Calculated properties

Calculations on Ca₄Cl₅F₃ (space group P-43m) with HSE06@PBE yield a calculated electronic band gap of 6.59 eV.
Calculations on CuAu-ordered Ga2SbAs (space group P-4m2) with TPSS yield a calculated electronic band gap of 0.00 eV. In the lab, GaAs0.5Sb0.5 (alloy, F-43m) shows a band gap of 0.81 eV.
Calculations on the (010) surface of In5P2AsSb2 (space group Cm) (8.7 Å film) with DFT-PBEsol yield a calculated electronic band gap of 0.96 eV.
With r²SCAN+rVV10, we obtain for a sheet of Janus SnSSe (space group P3m1) (4 layers) a calculated electronic band gap of 0.73 eV. In experiments on SnSSe (alloy, P-3m1), the band gap is 1.59 eV (nanostructure, diffuse reflectance).
Calculations on a (100)-oriented In₃NAs₂ surface (space group Imm2) (6.0 Å thick layer) with DFT-PBEsol yield a calculated electronic band gap of 0.64 eV.
With DFT-PBE, we obtain for a (100)-oriented tetragonal lanthanum dicarbide surface (space group I4/mmm) (3.9 Å thick layer) a calculated electronic band gap of 0.00 eV. Experiment gives bulk LaC2 (I4/mmm) a band gap of 0 eV (a metal, no gap).
Calculations on the (100) surface of hafnium germanate (HfGeO₄) (space group Cmmm) (9.8 Å thick layer) with GLLB-SC yield a calculated electronic band gap of 2.64 eV.
With DFT-PBE, we obtain for Si8GeCSn6 (space group Cm) a calculated electronic band gap of 0.00 eV.
With r²SCANh, we obtain for Cd₂Mg₃Hg₅S₈TeSe (space group Pm) (remark: doubtful: the step to a band edge, which was taken from another method's bands, may not hold here) a calculated electronic band gap of 0.27 eV.
Calculations on an ultrathin sheet of GaTeCl (space group Pnnm) (3-layer slab) with HSE06@PBE yield a calculated electronic band gap of 2.90 eV.
Calculations on a (11-20)-oriented Ga₅P₂As₃ surface (space group R3m) (7.9 Å thick layer) with HSEsol yield a calculated electronic band gap of 1.62 eV. Experiment gives bulk GaAs0.6P0.4 (alloy, F-43m) a band gap of 1.91 eV (300 K).
With GW (G₀W₀@PBEsol), we obtain for SnSiC₂ (space group P-4m2) a calculated electronic band gap of 1.74 eV.